At the r2SCAN+rVV10 level, C34H42Cl2N2 in P-1 shows an elastic constant (C24) of -2.4 GPa, an elastic constant (C25) of 1.4 GPa, an elastic constant (C26) of -1.9 GPa, an elastic constant (C34) of -1.7 GPa, an elastic constant (C35) of -4.6 GPa and an elastic constant (C36) of -2.2 GPa.
According to r2SCAN+rVV10, V2O5 (vanadium(V) oxide) in P21/c has an elastic constant (C46) of -4.6 GPa.
At the r²SCAN level, O12Tm6U in R-3 shows an elastic constant (C11) of 251 GPa, an elastic constant (C12) of 138 GPa, an elastic constant (C13) of 94.6 GPa, an elastic constant (C33) of 270 GPa, an elastic constant (C44) of 74.2 GPa and an elastic constant (C14) of -19.6 GPa.
At the r²SCAN level, IO4PPb2 in P21/c shows an elastic constant (C46) of -2.5 GPa.
According to r²SCAN, HfTi2 in P6/mmm has an elastic constant (C11) of 176 GPa, an elastic constant (C12) of 60.9 GPa, an elastic constant (C13) of 57.5 GPa, an elastic constant (C33) of 247 GPa and an elastic constant (C44) of 63.5 GPa.
According to r²SCAN, TiRu5Ga4 in P4/mmm has an elastic constant (C11) of 355 GPa, an elastic constant (C12) of 159 GPa, an elastic constant (C13) of 163 GPa, an elastic constant (C33) of 354 GPa, an elastic constant (C44) of 112 GPa and an elastic constant (C66) of 119 GPa.
At the r²SCAN level, alpha-cristobalite silicon dioxide shows an elastic constant (C11) of 58.2 GPa, an elastic constant (C12) of 4.2 GPa, an elastic constant (C13) of -8.8 GPa, an elastic constant (C33) of 46.8 GPa, an elastic constant (C44) of 75.1 GPa and an elastic constant (C66) of 27.8 GPa. When it is measured, the C11 is 59.4 GPa (Brillouin scattering), the C12 is 3.8 GPa (Brillouin scattering), the C13 is -4.4 GPa (single crystal, Brillouin scattering), the C33 is 42.4 GPa (Brillouin scattering), the C44 is 67.2 GPa (Brillouin scattering) and the C66 is 25.7 GPa (Brillouin scattering).
According to r²SCAN, CSTiZr in P63mc has an elastic constant (C11) of 318 GPa, an elastic constant (C12) of 96.7 GPa, an elastic constant (C13) of 105 GPa, an elastic constant (C33) of 349 GPa and an elastic constant (C44) of 148 GPa.
According to r2SCAN+rVV10, C34H28Cl4Cu2N2O8 in P-1 has an elastic constant (C45) of 0.0 GPa, an elastic constant (C46) of 0.0 GPa and an elastic constant (C56) of -0.9 GPa.
At the r²SCAN level, Hf3NbV8 in R3m shows an elastic constant (C11) of 129 GPa, an elastic constant (C12) of 119 GPa, an elastic constant (C13) of 99.5 GPa, an elastic constant (C33) of 154 GPa, an elastic constant (C44) of 2.2 GPa and an elastic constant (C14) of 3.3 GPa.
According to r²SCAN, Ga2Sn4Sr in Cmmm (remark: elastically unstable) has an elastic constant (C11) of 61.6 GPa, an elastic constant (C12) of 20.1 GPa, an elastic constant (C13) of 40.4 GPa, an elastic constant (C22) of 30.4 GPa, an elastic constant (C23) of 21.6 GPa and an elastic constant (C33) of 62.0 GPa.
According to r²SCAN, LaMg4Pt in Pmma has an elastic constant (C11) of 67.4 GPa, an elastic constant (C12) of 46.0 GPa, an elastic constant (C13) of 37.2 GPa, an elastic constant (C22) of 67.0 GPa, an elastic constant (C23) of 37.7 GPa and an elastic constant (C33) of 88.6 GPa.
At the r2SCAN+U level, O6TaTiV2 in P1 shows an elastic constant (C24) of -5.0 GPa, an elastic constant (C25) of 8.2 GPa, an elastic constant (C26) of -2.4 GPa, an elastic constant (C34) of 2.2 GPa, an elastic constant (C35) of 5.1 GPa and an elastic constant (C36) of 0.7 GPa.
At the r2SCAN+U level, CrF6V in R-3 shows an elastic constant (C15) of -0.3 GPa.
According to r2SCAN+rVV10, C5H15Cl2NPW in P-1 has an elastic constant (C24) of 2.3 GPa, an elastic constant (C25) of -2.1 GPa, an elastic constant (C26) of -2.2 GPa, an elastic constant (C34) of -2.9 GPa, an elastic constant (C35) of -1.0 GPa and an elastic constant (C36) of 1.1 GPa.
At the r2SCAN+rVV10 level, Ge2S5Sr in Fd-3m shows an elastic constant (C11) of 67.0 GPa, an elastic constant (C12) of 22.9 GPa and an elastic constant (C44) of 18.3 GPa.
At the r2SCAN+rVV10 level, AgInMg2Se4 in Cm shows an elastic constant (C44) of 13.2 GPa, an elastic constant (C55) of 15.6 GPa, an elastic constant (C66) of 11.9 GPa, an elastic constant (C15) of 5.4 GPa, an elastic constant (C25) of -0.3 GPa and an elastic constant (C35) of 1.0 GPa.
According to r²SCAN, Co3Nb in R-3m has an elastic constant (C11) of 358 GPa, an elastic constant (C12) of 221 GPa, an elastic constant (C13) of 137 GPa, an elastic constant (C33) of 438 GPa, an elastic constant (C44) of 75.3 GPa and an elastic constant (C14) of -43.6 GPa.
According to r²SCAN, cupromolybdite (Cu3Mo2O9) has an elastic constant (C44) of 31.8 GPa, an elastic constant (C55) of 18.5 GPa and an elastic constant (C66) of 30.6 GPa.
According to r²SCAN, Cu3FO3 in P-1 has an elastic constant (C44) of 11.2 GPa, an elastic constant (C55) of 30.0 GPa, an elastic constant (C66) of 43.4 GPa, an elastic constant (C14) of -2.2 GPa, an elastic constant (C15) of 11.9 GPa and an elastic constant (C16) of 2.2 GPa.
At the r2SCAN+U level, LaMn2O12Sr3Ti2 in R-3m shows an elastic constant (C11) of 334 GPa, an elastic constant (C12) of 106 GPa, an elastic constant (C13) of 105 GPa, an elastic constant (C33) of 349 GPa, an elastic constant (C44) of 112 GPa and an elastic constant (C14) of -3.5 GPa.
At the r²SCAN level, 6H-Ba3O9Ru2Sm shows an elastic constant (C11) of 205 GPa, an elastic constant (C12) of 81.2 GPa, an elastic constant (C13) of 92.6 GPa, an elastic constant (C33) of 200 GPa and an elastic constant (C44) of 34.6 GPa.
At the r²SCAN level, Ga5RuSc in P4/mmm shows an elastic constant (C11) of 187 GPa, an elastic constant (C12) of 33.6 GPa, an elastic constant (C13) of 83.5 GPa, an elastic constant (C33) of 166 GPa, an elastic constant (C44) of 62.7 GPa and an elastic constant (C66) of 29.5 GPa.
At the r2SCAN+rVV10 level, BaGd2Te4 in Pnma shows an elastic constant (C11) of 64.8 GPa, an elastic constant (C12) of 26.0 GPa, an elastic constant (C13) of 27.6 GPa, an elastic constant (C22) of 73.5 GPa, an elastic constant (C23) of 32.7 GPa and an elastic constant (C33) of 74.2 GPa.
According to r²SCAN, Ir2Sb2ScV in Pmn21 has an elastic constant (C11) of 253 GPa, an elastic constant (C12) of 106 GPa, an elastic constant (C13) of 116 GPa, an elastic constant (C22) of 246 GPa, an elastic constant (C23) of 114 GPa and an elastic constant (C33) of 241 GPa.
At the r²SCAN level, Ca4InAl in C2/c shows an elastic constant (C46) of 7.4 GPa.
According to r²SCAN, AgAl2LaSi in I4mm has an elastic constant (C11) of 122 GPa, an elastic constant (C12) of 73.2 GPa, an elastic constant (C13) of 64.6 GPa, an elastic constant (C33) of 146 GPa, an elastic constant (C44) of 67.0 GPa and an elastic constant (C66) of 41.1 GPa.
At the r²SCAN level, Ba3Zn8 in Immm shows an elastic constant (C11) of 55.1 GPa, an elastic constant (C12) of 19.3 GPa, an elastic constant (C13) of 31.8 GPa, an elastic constant (C22) of 62.6 GPa, an elastic constant (C23) of 32.6 GPa and an elastic constant (C33) of 52.9 GPa.
According to r²SCAN, AuCaSrZn in Amm2 has an elastic constant (C44) of 16.3 GPa, an elastic constant (C55) of 18.7 GPa and an elastic constant (C66) of 17.4 GPa.
At the r²SCAN level, CaN3Ru in P2/m shows an elastic constant (C11) of 259 GPa, an elastic constant (C12) of 41.8 GPa, an elastic constant (C13) of 95.0 GPa, an elastic constant (C22) of 69.1 GPa, an elastic constant (C23) of 41.9 GPa and an elastic constant (C33) of 363 GPa.
At the r²SCAN level, AgBa2Pt in Amm2 shows an elastic constant (C11) of 50.5 GPa, an elastic constant (C12) of 27.6 GPa, an elastic constant (C13) of 25.3 GPa, an elastic constant (C22) of 54.3 GPa, an elastic constant (C23) of 22.2 GPa and an elastic constant (C33) of 48.2 GPa.
According to r2SCAN+rVV10, S2TeZr in P21/m has an elastic constant (C11) of 120 GPa, an elastic constant (C12) of 26.4 GPa, an elastic constant (C13) of 9.4 GPa, an elastic constant (C22) of 137 GPa, an elastic constant (C23) of 15.9 GPa and an elastic constant (C33) of 48.3 GPa.